Computed values

Ag2SiTe3 (Cc); r²SCAN; crystallographic density Dx 5.71 g/cc; formation energy with respect to competing phases 10 meV per atom; cohesive energy 2.97 eV per atom
gadolinium gallium oxide Gd3GaO6 (Cmc21, #36); r2SCAN, at 300 K with vibrations; mean atomic volume at room temperature (r²SCAN, lattice vibrations included) 14.01 Å³/atom [measured: volume = 13.90 Å³/atom (293 K, diffraction)]
thallium strontium lanthanum oxide TlSr2LaO4 (P4/mmm, #123); r²SCAN; formation energy -2.5 eV per atom
Hf4AsN4Br2 (R-3m, #166); r2SCAN+rVV10; formation energy -1.8 eV per atom
gallium aluminum nitride Ga2AlN3 (Imm2, #44), (132) facet; r²SCAN; γ_surf 2.2 J m⁻²
BiSiSe3 (R-3, #148); HSE06+D3; net magnetic moment μ 0.0 Bohr magnetons per atom
Dy-Rh-Ag compound Dy2RhAg (Fm-3m, #225); r²SCAN; volume per atom 21 Å³/atom
SnBaGePN5 (P212121, #19); r2SCAN+rVV10; shear modulus μ 62 GPa; elastic modulus 158 GPa
strontium selenide SrSe3 (P4/n, #85); r2SCAN+rVV10; formation energy -1.1 eV per atom
Pr2CdSn4 (Pnma); r²SCAN; crystallographic density Dx 7.34 g/cc; formation energy with respect to competing phases 47 meV per atom; Fermi-level density of states 0.33 per eV per atom
Nb6IrSi (P-4m2); r²SCAN; formation energy -0.5 eV per atom
thallium copper oxide Tl4Cu6O5 (P31c, #159); r2SCAN+U; crystallographic density Dx 8.28 g/cc; formation energy with respect to competing phases 44 meV per atom
Mn-Cu compound MnCu7 (C2/m, #12); r²SCAN; shear modulus μ 57 GPa; elastic modulus 151 GPa
copper molybdenum oxide CuMoO4 (Cm, #8); r²SCAN; minimum optical vibrational frequency 104 cm-1
silver tin phosphide Ag3Sn5P6 (I-43m, #217); HSE06; calculated Eg (direct) 1.00 eV
Ge2As3P (Pmm2, #25); HSE06; calculated Eg (direct) 1.74 eV; crystallographic density Dx 4.32 g/cc
magnesium zirconium nitride MgZr3N4 (I4/mmm, #139), spin-orbit: if heavy; r²SCAN; r2SCAN resistivity of a square wire of width 8 nm at room temperature, including any spin-orbit correction 25.4 μΩ·cm
lead zinc oxide PbZnO2 (Cmcm, #63); HSE06; calculated band-gap energy 3.5 eV
ScGeS3 (P-31m, #162); G0W0 from r2SCAN; p-type Fermi surface complexity factor Nv*K* from G0W0 5.1; G0W0 hole effective mass along the lightest direction 1.05 m0; maximum directional hole effective mass (G₀W₀) 2.55 m0; assured Fermi surface complexity factor for holes from G0W0 5.1; assured m*_DOS,h (G₀W₀) 5.11 m0
beryllium silicide Be2Si (Fm-3m, #225); r²SCAN; net magnetic moment μ 0.0 Bohr magnetons per atom
Ga3GeSbAs2 (Imm2, #44); HSE06; calculated band-gap energy 0.7 eV
copper beryllium aluminum telluride CuBe3AlTe5 (P1, #1); r2SCAN+rVV10; volume per atom 24 Å³/atom
(311)-oriented Ta3Zr8SbO26 surface (P1, #1); r²SCAN; γ_surf 1.1 J m⁻²
lithium lutetium iron hydride LiLuFeH6 (F-43m, #216); r²SCAN; crystallographic density Dx 5.91 g/cc; formation energy with respect to competing phases -97 meV per atom; cohesive energy 3.26 eV per atom
MnP-type RhSi; r²SCAN; crystallographic density Dx 7.96 g/cc; formation energy with respect to competing phases -49 meV per atom; cohesive energy 5.89 eV per atom; Fermi-level density of states 0.27 per eV per atom [measured: density = 8.071 g/cm³ (MnP type, X-ray density)]
calcium yttrium telluride Ca3YTe4 (Cmmm, #65); r2SCAN+rVV10; formation energy -1.8 eV per atom
Cs2P4O11 (P21212); HSEsol; calculated band-gap energy 6.8 eV
Sc-Hf-Os-Ir compound ScHfOsIr (F-43m, #216); r²SCAN; shear modulus μ 109 GPa; elastic modulus 278 GPa
copper selenide Cu3Se4 (R-3m, #166), (11-26) facet; r2SCAN+rVV10 (remark: perhaps lowered by a distortion); γ_surf 0.4 J m⁻²
copper zinc selenide CuZnSe2 (P-4m2, #115); r²SCAN; width of the transparency window above the lowest plasmon 0.00 eV; width of the photon-energy interval showing hyperbolic behaviour 0.20 eV; CIELAB chroma 23; CIELAB lightness 31; CIELAB a* 14; b* value -17
Cu-Ag-Zn compound Cu6AgZn6 (I4/mmm, #139), (001) facet; r²SCAN; γ_surf 1.1 J m⁻²
Ge3O3N2 (Cmc21, #36); r²SCAN; volume per atom 14 Å³/atom